Task: estimate the MACE-MPA-0 (machine-learned potential) result for Zn2TiGeO6 (R3).
Answer: cell volume per atom 10.5 Å³/atom

Task: estimate the GGA-PBEsol result for hexagonal mercury(II) sulfide (HgS) (P6₃mc, #186) (+0.75% (0001) biaxial strain).
Answer: cell volume per atom 25.7 Å³/atom
Measurements on unstrained HgS (F-43m) find a volume of 25.05 Å³/atom (diffraction).

Q: What does GGA-PBEsol give for Mn3S2Se (I-4m2) (spins alternating (100) planes)?
A: The cell volume per atom is 20.4 Å³/atom.

Task: estimate the GGA-PBEsol result for hexagonal ZrMoCS (P6̄m2, #187).
Answer: cell volume per atom 13.9 Å³/atom

Q: What does GGA-PBEsol give for trigonal AuCu₅I₆ (P3m1, #156) (+1% (112̄0) biaxial strain)?
A: The cell volume per atom is 27.8 Å³/atom.

Task: estimate the rigid-ion Morse (force field) result for Sr2TiSnO6 (Fm-3m) (-2% biaxial strain in the (001) plane).
Answer: cell volume per atom 12.4 Å³/atom

Q: What does GGA-PBE give for Sr2Fe2O5 (P4/mmm) (spins ferromagnetic)?
A: The cell volume per atom is 12.8 Å³/atom.
As measured, Sr2Fe2O5 (Ima2) has a volume of 13.57 Å³/atom (diffraction).

Q: What does PBE+U give for triclinic MnNiV₂O₆ (P1̄, #2)?
A: The cell volume per atom is 10.2 Å³/atom.